Computed values

[GGA-PBEsol] CuCoIrTa (F-43m, cubic): mean atomic volume = 13 Å³/atom
[GGA-PBEsol] TiZrHfSiO8 (I-4, tetragonal): mean atomic volume = 10 Å³/atom
[WC] Cu2HgTiS4 (I-42m), +0.75% uniaxial strain along [100]: mean atomic volume = 20 Å³/atom
[r²SCAN] Al2Zr2Sc4SiC (I4/mmm, tetragonal), -1.2% axial strain in the [100] direction: mean atomic volume = 21 Å³/atom
[GGA-PBEsol] InFe7CN (P4/nmm, tetragonal): mean atomic volume = 11 Å³/atom
[MACE-MPA-0 (machine-learned potential)] HgCd3SeS3 (P1, triclinic): mean atomic volume = 27 Å³/atom
[HSE] Cu2Mg2Sr (I4/mmm, tetragonal): mean atomic volume = 23 Å³/atom
[GGA-PBEsol] Ba3Au2P4 (C2/m): mean atomic volume = 24 Å³/atom
[PET-MAD-S 1.6+D3(BJ) (machine-learned potential)] Cu2SrO2 (I41/amd, tetragonal): mean atomic volume = 14 Å³/atom
[HSE] Ge3SnSe2Te2 (P4mm, tetragonal), -1.6% axial strain in the [110] direction: mean atomic volume = 26 Å³/atom
[GGA-PBEsol] Zn4Ag5Nb (P4/mmm, tetragonal): mean atomic volume = 16 Å³/atom
[MACE-MPA-0 (machine-learned potential)] ZnHf4C3 (P63/mmc, hexagonal): mean atomic volume = 15 Å³/atom
[r²SCAN] hexagonal Mn3Sn (P63/mmc): mean atomic volume = 16 Å³/atom; vs experimental value: volume 15.77 Å³/atom (diffraction)
[PET-OMat-S (machine-learned potential)] Al2TiLa3O9 (P-3m1, trigonal), at p = 6 GPa: mean atomic volume = 11 Å³/atom
[PET-OMAD-S (machine-learned potential)] Sr4Ir4Ga2SiGe (I4mm): mean atomic volume = 23 Å³/atom
[B1WC] Be3MgSe4 (P-43m, cubic), biaxially strained by -3% in the (001) plane: mean atomic volume = 18 Å³/atom